Within HSE, a (11-20)-oriented surface of Sr2BiI (No. 166) (d_slab = 4.9 Å) is found to have a calculated minimum direct energy gap of 1.570 eV.
Within rev-vdW-DF2, a sheet of TiS3 is found to have an EA of 5.22 eV.
V5Pt4Pd (No. 123) was studied in MACE-MPA-0 (machine-learned potential), where its formation energy equals -0.48 eV atom⁻¹.
Within r²SCAN, AuInBi (No. 186) is found to have an elastic stiffness coefficient c33 of 67.23 GPa, an elastic stiffness coefficient c44 of 3.73 GPa, a Poisson's ratio from the Hill-averaged bulk and shear moduli of 0.452, an aggregate compressional wave velocity V_P of 2.460 km/s, a transverse elastic wave velocity in the polycrystal of 0.729 km/s and a Debye temperature from elastic constants of 82.67 K.
Within LDA, a neutral H vacancy defect (Vac_H) (site 2 of 2) in HfSeH2 (No. 160) (32-atom supercell) (remark: doubtful) is found to have a total magnetic moment per cell of 0.079 μ_B and a largest atomic spin magnetic moment of 0.015 μ_B.
Within PET-OMAD-S (machine-learned potential), Mg-site Cd (Cd_Mg) (14-fold site) in Mg4Zn3 (No. 191) (1-in-24 replacement) is found to have a substitution energy of -0.06 eV.
Within GGA-PBEsol, a (110)-oriented surface of Zr3ZnN (No. 63) (d_slab = 9.5 Å) is found to have a DOS within ~0.2 eV of E_F of 0.967 states/eV per atom.
Within r²SCAN, the (110) surface of Mg3MoN4 (C2/m) (11.2 Å film) is found to have an ionization potential of 4.52 eV.
Within SCAN, ordered Ba0.5Ca0.5Rh3Ge2 (No. 191) (remark: doubtful) is found to have a DOS within ~0.4 eV of E_F of 0.389 states/eV per atom.
A (110)-oriented surface of Cs3H2F (No. 139) (d_slab = 12.2 Å) was studied in r²SCAN, where its ionization potential equals 3.21 eV.
A (111)-oriented surface of Sc2Ir6B (No. 225) (d_slab = 13.8 Å) was studied in r2SCAN+SOC, where its E_vac − E_F equals 5.14 eV.
In the lab, UPt3 (P63/mmc) shows an ordered moment of 0.02 μB (for U, neutron scattering). Within LDA, UPt3 (No. 194) is found to have a DOS within ~0.2 eV of E_F of 1.883 states/eV per atom, a spin polarisation near the Fermi level of 66.38 % and a largest atomic spin magnetic moment of 1.042 μ_B.